First-principles data

Formula  Symmetry  System  experimental value  Method  Computed band gap [eV]
rock-salt ScSe  Fm-3m  -  -  WC  0.0
cubic MgZnAl4Te8  F-43m  -  -  HSE06@PBE  1.2
W3C  Pnma  on the lattice of Cr3C  -  DFT (r2SCAN)  0.0
FeSi-type RuSi  -  -3% uniaxial strain along [111]  unstrained RuSi (P213): band gap = 0.31 eV (activated resistivity)  vdW-DF-cx  0.2